Computed values

| Formula | Space group | Case | Method | Remark | top zone-centre optical mode [cm^-1] | lab value |
|---|---|---|---|---|---|---|
| BrCN | Pmmn, #59 | external pressure of 2 GPa | HSE06+D3 | without LO-TO splitting | 2339 | BrCN (Pmmn) at ambient pressure: highest zone-centre phonon 2190 cm⁻¹ (polycrystal, 78 K, Raman) |
| ordered Cd$_{0.2}$Hg$_{0.8}$Se$_{0.6}$Te$_{0.4}$ | Imm2, #44 | +0.8% (001) biaxial strain | r²SCAN | without LO-TO splitting | 165 | - |
| iron nickel telluride FeNi$_{2}$Te$_{4}$ | C2/m, #12 | external pressure of 2.5 GPa | PET-OMat-S (machine-learned potential) | without LO-TO splitting | 210 | - |
| CrNi$_{3}$ intermetallic | Pm$\bar{3}$m, #221 | at the lattice parameters of CrIr$_{3}$ | MACE-MPA-0 (machine-learned potential) | without LO-TO splitting | 161 | - |
| NbGa3 | I4/mmm | -0.8% uniaxial strain along [001] | HSEsol | without LO-TO splitting | 257 | - |
| tantalum sulfide Ta$_{2}$S$_{5}$ | C2/m, #12 | - | MACE-MPA-0 (machine-learned potential) | without LO-TO splitting | 439 | - |
| tin zinc selenide SnZn$_{4}$Se$_{5}$ | Imm2, #44 | +0.5% (001) biaxial strain | GGA-PBEsol | without LO-TO splitting | 224 | - |
| SSe$_{3}$Sr$_{6}$Te$_{2}$ | C2/m, #12 | - | r²SCAN | without LO-TO splitting | 186 | - |
| magnesium niobium sulfide MgNb$_{2}$S$_{6}$ | C2/m, #12 | at the lattice parameters of MgV$_{2}$S$_{6}$ | GGA-PBEsol | without LO-TO splitting | 500 | - |
| Ag$_{9}$Pt intermetallic | P4/mmm, #123 | - | GGA-PBEsol | without LO-TO splitting | 184 | - |
| molybdenum disulfide | P4$_{2}$/mnm, #136 | - | LDA | without LO-TO splitting | 495 | MoS2 (P63/mmc): highest zone-centre phonon 470 cm⁻¹ (300 K, infrared reflectivity) |
| TiAuGa intermetallic | F$\bar{4}$3m, #216 | - | LDA | without LO-TO splitting | 239 | - |
| ordered Sn$_{0.3}$Si$_{0.7}$ | I$\bar{4}$m2, #119 | - | GFN1-xTB (tight binding) | without LO-TO splitting | 435 | - |
| magnesium cadmium zinc telluride MgCd$_{2}$Zn$_{3}$Te$_{6}$ | P3m1, #156 | - | MACE-MPA-0 (machine-learned potential) | without LO-TO splitting | 259 | - |
| S$_{4}$Se$_{2}$Ti$_{3}$ | C2/m, #12 | external pressure of 2 GPa | r2SCAN+D3(BJ) | without LO-TO splitting | 378 | - |
| L12 TiIr3 | Pm-3m | +2% biaxial strain in the (001) plane | GGA-PBEsol | without LO-TO splitting | 212 | - |
| tantalum silver germanide TaAgGe$_{2}$ | P4/nmm, #129 | - | GGA-PBEsol | without LO-TO splitting | 230 | - |
| strontium aluminum selenide SrAl$_{2}$Se$_{4}$ | I422, #97 | - | r²SCAN | without LO-TO splitting | 428 | - |
| rock-salt TiN | Fm-3m | +2% biaxial strain in the (111) plane, other dimensions held | MEAM (force field) | without LO-TO splitting | 513 | - |
| BaBrCl | P4/nmm, #129 | - | r²SCAN | without LO-TO splitting | 162 | - |
| barium magnesium copper phosphide Ba$_{3}$Mg$_{2}$Cu$_{2}$P$_{4}$ | P$\bar{3}$m1, #164 | at the lattice parameters of Ba$_{3}$Mg$_{2}$Cu$_{2}$As$_{4}$ | r²SCAN | without LO-TO splitting | 331 | - |
| gold bismuth selenide Au$_{3}$BiSe$_{4}$ | C2/m, #12 | at the lattice parameters of Ag$_{3}$BiSe$_{4}$ | r²SCAN | without LO-TO splitting | 210 | - |
| 3C-BaO$_{3}$Os | - | external pressure of 4 GPa | GGA-PBEsol | without LO-TO splitting | 633 | - |
| ScInN2 | P4/nmm | - | MACE-MPA-0+D3(BJ) (machine-learned potential) | without LO-TO splitting | 606 | - |
| Cd2HgMnS4 | R3m | - | PET-OMat-S (machine-learned potential) | not the ground state; without LO-TO splitting | 301 | - |
| ZrGaInAl intermetallic | Pmmm, #47 | - | GGA-PBEsol | without LO-TO splitting | 273 | - |
| magnesium scandium tin nitride MgSc$_{2}$SnN$_{4}$ | I$\bar{4}$2m, #121 | - | PET-OMat-S+D3(BJ) (machine-learned potential) | without LO-TO splitting | 625 | - |
| calcium yttrium tin oxide CaY$_{2}$SnO$_{6}$ | R3, #146 | - | r²SCAN | without LO-TO splitting | 602 | - |
| barium tantalum oxide Ba$_{2}$TaO$_{4}$ | I4/mmm, #139 | - | HSE | without LO-TO splitting | 531 | - |
| Na4PdPtH4 | Cmmm | - | PET-MAD-S 1.6 (machine-learned potential) | without LO-TO splitting | 2013 | - |
| Sc2MoAl2Ga | C2/m | +1.8% shear strain between [010] and [100] | GGA-PBEsol | without LO-TO splitting | 433 | - |
| magnesium bismuth sulfide Mg$_{2}$BiS | R$\bar{3}$m, #166 | - | r²SCAN | without LO-TO splitting | 321 | - |